Computed values

* hexagonal molybdenum rhenium sulfide (Mo3ReS8) in P-6m2, +2.4% biaxial strain in the (0001) plane: optB88-vdW calculated band gap 0.00 eV
* TiMoGe in R3m: LDA calculated band gap 0.00 eV
* orthorhombic Ge<sub>2</sub>CO<sub>6</sub> in C222, no. 21: r²SCAN+D3(BJ) calculated band gap 4.17 eV
* monoclinic SnWO<sub>5</sub> in Pm, no. 6, +1.6% (001) biaxial strain: HSE06 calculated band gap 1.71 eV
* hexagonal YGa<sub>2</sub> in P6/mmm, no. 191: vdW-DF-cx calculated band gap 0.00 eV; vs measured: band gap 0 eV (C32, a metal, no gap)
* orthorhombic WMoSe<sub>4</sub> in Pmmn, no. 59, [010] axis strained uniaxially by +0.5%: HSE06+D3(BJ)-ATM calculated band gap 1.30 eV; vs measured: Mo0.5W0.5Se2 (monolayer, P63/mmc): optical gap 1.65 eV (monolayer, 12 K, photoluminescence)
* tetragonal YPbPS in P4/mmm, no. 123, -1.5% (001) biaxial strain: PW91 calculated band gap 0.00 eV
* A-La<sub>2</sub>O<sub>3</sub>, [0001] axis strained uniaxially by -1%: GW (G₀W₀@PBEsol) calculated band gap 5.41 eV; vs measured: unstrained La2O3 (P-3m1): band gap 6.0 eV
* rhombohedral Ga<sub>2</sub>AsSb in R3m, no. 160, [0001] axis strained uniaxially by +3%: r²SCAN+rVV10 calculated band gap 0.00 eV; vs measured: unstrained GaAs0.5Sb0.5 (alloy, F-43m): band gap 0.81 eV
* B1 PbS: PBE calculated band gap 0.47 eV; vs measured: band gap 0.4 eV (298 K)
* monoclinic Ni<sub>3</sub>Ag<sub>3</sub>Sn<sub>2</sub> in Pm, no. 6, +3% (001) biaxial strain: PBEsol calculated band gap 0.00 eV
* hexagonal YZn<sub>3</sub>PAs<sub>2</sub> in P-6m2, no. 187, +2.25% (11-20) biaxial strain: HSE06@PBE calculated band gap 1.18 eV
* hexagonal Cu<sub>2</sub>SeTe in P-6m2, no. 187: HSE06 calculated band gap 0.00 eV
* Ge<sub>2</sub>MnS<sub>4</sub>, two-dimensional crystal: LDA calculated band gap 0.00 eV
* orthorhombic K<sub>2</sub>TeOF<sub>4</sub> in Cmcm, no. 63: PBEsol calculated band gap 4.90 eV
* MoSeTe, two-dimensional crystal, biaxially strained in plane by +3%: WC calculated band gap 0.00 eV
* orthorhombic InAlN<sub>2</sub> in Pmc2<sub>1</sub>, no. 26: PBEsol calculated band gap 1.34 eV; vs measured: Al0.5In0.5N (alloy, wurtzite, P63mc): optical gap 2.56 eV (film, sputtered on sapphire, degenerate n-type 10^20-10^21 cm-3, Burstein-Moss shifted)
* t-HfO<sub>2</sub>, +1.5% (110) biaxial strain: HSE06@PBE calculated band gap 6.46 eV; vs measured: HfO2 (phase not stated): band gap 5.6 eV (approximate, gate dielectric)
* monoclinic Ga<sub>3</sub>Al<sub>2</sub>P<sub>2</sub>Sb<sub>3</sub> in Cm, no. 8: PBE0@PBE calculated band gap 1.65 eV
* monoclinic Ga<sub>3</sub>AlSb<sub>2</sub>As<sub>2</sub> in Cm, no. 8: r²SCAN+D3(BJ) calculated band gap 0.35 eV
* rhombohedral Sc<sub>2</sub>LuAlO<sub>6</sub> in R3, no. 146: HSE03 calculated band gap 6.02 eV
* orthorhombic SbSI in Pnma, no. 62, starting from the orthorhombic Pnma phase: HSE06@PBE calculated band gap 2.23 eV; vs measured: band gap 1.89 eV (paraelectric orthorhombic Pnma, single crystal, 300 K, optical absorption spectroscopy)
* trigonal SnCd<sub>2</sub>Se<sub>2</sub>Te in P3m1, no. 156, external pressure of 6 GPa: PBEsol calculated band gap 0.00 eV
* orthorhombic MgSiN<sub>2</sub>, (010) biaxial strain, ε<sub>∥</sub> = +3%, ε<sub>⊥</sub> = 0: LDA calculated band gap 3.67 eV; vs measured: unstrained MgSiN2 (Pna21): band gap 5.6 eV (X-ray emission and absorption)